Formula, Space group, System, Method, Result, experiment
CaBe2Ge2-type NdNi2As2, -, -, DFT (PBE), volume 16.8 Å³ per atom, volume 16.15 Å³/atom (diffraction)
SiCN2H5BrCl2, Pmm2, at 1 GPa, DFT-LDA, electron effective mass 0.26 m0, -
Al3GaO6, Cm, +1.5% biaxial strain parallel to (010), PET-OMAD-S (machine-learned potential), volume 10.0 Å³ per atom, -
Fe2Co2Ni, R3m, -4.5% biaxial strain parallel to (0001), BLYP, magnetization M 1.56 μB/atom, -
GeSi2C2Sn, Imm2, -, DFT (PBE), DOS within ~0.2 eV of E_F 0.276 states/eV per atom, -
BaTiO2S, Pmm2, -0.8% biaxial strain parallel to (010), MACE-MPA-0+D3(BJ) (machine-learned potential), energy difference ΔE with respect to the unstrained lattice 1.272 meV per atom; half-trace of the in-plane stress tensor (compression negative) -1.482 GPa, -
Sr2HfTiO6, Amm2, -, DFT-LDA, E_f -3.59 eV per atom, -
GaBNP, P3m1, 2 GPa, rev-vdW-DF2, a-axis lattice constant 2.584 Å; unit-cell parameter c 8.833 Å; crystal density 4.081 g/cm³; ⟨d_NN⟩ 2.038 Å; shortest P–neighbor distance in the first coordination shell 2.584 Å; distance from phosphorus to the furthest atom in its first coordination sphere 2.754 Å, -
BaPbTi2O6, P4/mmm, -, DFT (r2SCAN), crystal density 7.144 g/cm³; ⟨d_NN⟩ 2.138 Å; a-axis lattice constant 3.967 Å; unit-cell parameter c 7.921 Å; average Ti-site bond length (6 nearest neighbors) 1.982 Å, -
ScTaSbP, P-6m2, ordered P-6m2 structure with 5% unlike-atom pairs, MACE-MPA-0 (machine-learned potential), E_f -0.79 eV per atom, -
GaN, -, +2% uniaxial deformation along [0001], DFT (PBE), energy difference ΔE with respect to the unstrained lattice 4.767 meV per atom; uniaxial stress σ (positive in tension) 6.342 GPa, -
Sn2GeSi5, Pmm2, -, PET-OMAD-S (machine-learned potential), E_f 0.09 eV per atom, -